Cs₂NaCoF₆ (Fm3̄m), uniaxially strained by -0.5% along [111] by DFT (PBEsol) → volume 16 Å³/atom
TiMoN₂ (P6̄m2), under 3 GPa pressure by DFT (r2SCAN) → volume 10 Å³/atom
ZrTaTi2Si4 (Cmmm) by optB88-vdW → volume 16 Å³/atom
tin(IV) oxide (SnO₂) (P3₂21), under 8 GPa pressure by DFT (r2SCAN) → volume 13 Å³/atom; vs experimental value: SnO2 (P42/mnm) at ambient pressure: volume 11.91 Å³/atom (diffraction)
TiS (P63/mmc), -1% uniaxial strain along [0001] by PET-OMAD-S (machine-learned potential) → volume 14 Å³/atom; vs experimental value: unstrained TiS (P63/mmc): volume 15.18 Å³/atom (diffraction)
Sr3Nb2HfO9 (P-3m1) by SevenNet-l3i5 (machine-learned potential) → volume 14 Å³/atom
Mg6ZnS7 (R-3m) by DFT (PBE) → volume 18 Å³/atom
PbSnHfZrO₆ (F4̄3m) by DFT (PBEsol) → volume 14 Å³/atom
KPdIn (F4̄3m) by CHGNet 0.3.0 (machine-learned potential) → volume 28 Å³/atom
Ta₃Nb₄N₇ (C2/m), under 3 GPa pressure by PET-OMAD-S (machine-learned potential) → volume 10 Å³/atom
SrAl₂Si₂ (P3̄m1), uniaxially strained by +1% along [0001] by DFT (PBEsol) → volume 22 Å³/atom
CsRbLi₄Br₆ (C2/m) by DFT (PBE) → volume 29 Å³/atom
In2GeSiO7 (Cm), +3.6% biaxial strain in the (001) plane by SevenNet-l3i5 (machine-learned potential) → volume 13 Å³/atom
calcium metastannate (CaSnO₃) (R3m), under 8 GPa pressure by rigid-ion Morse (force field) (remark: doubtful) → volume 12 Å³/atom; vs experimental value: CaSnO3 (Pm-3m) at ambient pressure: volume 10.97 Å³/atom (diffraction)
molybdenum monocarbide (MoC) (P3m1) by DFT (r2SCAN) → volume 12 Å³/atom
GaAl2N3 (Immm), -2% biaxial strain in the (001) plane by SevenNet-l3i5+D3(BJ) (machine-learned potential) → volume 8 Å³/atom
CuPt-ordered InGaP₂ (R3m) by PET-OMat-S+D3(BJ) (machine-learned potential) → volume 23 Å³/atom
In₂B₂N₃As (Cm), under 10 GPa pressure by PET-MAD-S 1.6 (machine-learned potential) → volume 12 Å³/atom
HfZn₂Ga (P4/mmm) by DFT (r2SCAN) → volume 16 Å³/atom
Mg₃SeTe₂ (Imm2), +2.25% isotropic strain within the (010) plane by CHGNet 0.3.0 (machine-learned potential) → volume 32 Å³/atom
Heusler VMn₂Al by MACE-MPA-0 (machine-learned potential) → volume 12 Å³/atom
Ba2TiZrO6 (P4/mmm), +1% uniaxial strain along [100] by PET-OMAD-S (machine-learned potential) → volume 14 Å³/atom
AgLiMnS₂ (I4̄m2) by DFT (PBEsol) (remark: not the ground state) → volume 17 Å³/atom
Ir₃Co₇ (P3m1) by PET-OMat-S (machine-learned potential) → volume 12 Å³/atom
Pd₃Cu (Cmmm) by DFT (PBE) → volume 15 Å³/atom
K₂MgHfO₄ (C2/m), uniaxially strained by +2% along [001] by PET-OMat-S (machine-learned potential) → volume 14 Å³/atom
Mo3Mn5Ni3Al (P3m1) by DFT (PBE) → volume 12 Å³/atom
CrSb₃Fe₂O₉ (C2/m) by PBE+U → volume 13 Å³/atom
α-cuprous tetrachloroaluminate by DFT (PBEsol) → volume 24 Å³/atom; vs experimental value: CuAlCl4 (Pna21): volume 25.06 Å³/atom (293 K, diffraction)
ScBiAl₂O₆ (P3̄m1) by DFT (r2SCAN) → volume 12 Å³/atom
AuCuSnBi (P3m1), -2% biaxial strain in the (11-20) plane by DFT (PBE) → volume 23 Å³/atom
yttrium hexaboride (YB₆) (Pm3̄m) by DFT (PBEsol) → volume 10 Å³/atom